First-principles data

At the r²SCAN level, a (001) slab of ordered Hf<sub>0.5</sub>Ti<sub>0.5</sub>N in P4/mmm (top layer TiN, then HfN) shows a workfunction of 2.84 eV. According to r²SCAN, a (101) slab of V<sub>2</sub>C (divanadium carbide) in Pnma (top layer V, then V and V) has a workfunction of 3.80 eV. At the r²SCAN level, a (101) slab of As1 Ca1 Pt1 in I4<sub>1</sub>md (top layer a half layer of Ca, then Ca, Ca and Pt) shows a workfunction of 2.83 eV. According to r²SCAN, a (101) slab of Cr1 Ge1 V2 in P4<sub>2</sub>/mmc (top layer 2 Ge, then VCr) has a workfunction of 4.86 eV. According to r²SCAN, the (001) surface of V3S in P42/nbc (ending in 2 V over VS) has a workfunction of 3.91 eV. At the r2SCAN+rVV10 level, a (041) slab of Nb1 Ni1 Te5 in Cmcm (top layer a half layer of Te, then Te (out of NiTe<sub>2</sub>), Nb, Te, a half layer of Te and Ni) shows a workfunction of 4.99 eV. At the r²SCAN level, a (101) slab of Co2 Hf1 Si2 in I4/mmm (top layer Si, then Co) shows a workfunction of 4.92 eV. According to r²SCAN, a (111) slab of CuCo<sub>2</sub>S<sub>4</sub> (copper cobalt sulfide) in Fd-3m (top layer Cu, then 3 S) has a workfunction of 5.94 eV. According to r²SCAN, a (0001) slab of Ga3 O2 Sc9 in P-3m1 (top layer Sc<sub>3</sub>Ga, then O) has a workfunction of 3.72 eV. At the r²SCAN level, a (10-10) slab of Ba1 Ga1 Ge1 in P6<sub>3</sub>/mmc (top layer a half layer of Ba, then GaGe) shows a workfunction of 2.54 eV. According to r²SCAN, the (100) surface of ScV2Al20 in Fd-3m (ending in Sc (out of ScAl4) over 4 Al) has a workfunction of 4.02 eV. According to r²SCAN, the (010) surface of Sc6Se2S in P21/c (ending in Se over Sc) has a workfunction of 2.89 eV. At the r²SCAN level, the (130) surface of Nb3GaC in Cmcm (ending in Ga over Nb) shows a workfunction of 4.39 eV. At the r²SCAN level, a (001) slab of Mn2 Si2 Sm1 in I4/mmm (top layer Si, then 2 Mn) shows a workfunction of 4.92 eV. At the r²SCAN level, a (10-10) slab of Ca1 Cd1 Sn1 in P-62m (top layer Ca1 Cd1 Sn1, then Cd) shows a workfunction of 3.58 eV. At the r²SCAN level, a (101) slab of Au1 Ca4 Pt3 in P4/mmm (top layer 2 Ca, then 2 Pt) shows a workfunction of 2.48 eV. At the r²SCAN level, a (0001) slab of Co3 Fe1 Ga2 in P-3m1 (top layer Co, then Ga) shows a workfunction of 4.05 eV. According to r²SCAN, a (111) slab of In3 Pu1 in Pm-3m (top layer In3 Pu1, then In3 Pu1) has a workfunction of 3.69 eV. According to r2SCAN+rVV10, a (0001) slab of Bi3 Se4 in R-3m (top layer Se, then Bi) has a workfunction of 4.68 eV. At the r²SCAN level, a (110) slab of Al8 Er1 Mn4 in I4/mmm (top layer a half layer of Mn, then 2 Al) shows a workfunction of 4.36 eV. According to r2SCAN+rVV10, a (10-10) slab of hexagonal GST (top layer a half layer of Ge<sub>2</sub>Te, then SbTe<sub>2</sub>) has a workfunction of 4.69 eV. In experiments on Ge2Sb2Te5 (metastable rock salt, Fm-3m), the work function is 5.1 eV (film, (111) face, laser photoemission). According to r²SCAN, a (100) slab of lacunar spinel GaTa<sub>4</sub>Se<sub>8</sub> (top layer 4 Se, then 2 Ta) has a workfunction of 4.68 eV. According to r²SCAN, the (101) surface of alpha-MgPd3 in I4/mmm (ending in half a plane of Pd over Mg, Pd and Pd) has a workfunction of 4.20 eV. At the r²SCAN level, a (10-10) slab of In3 Pd1 Pt2 Y3 in P-62m (top layer In, then Pt) shows a workfunction of 4.23 eV.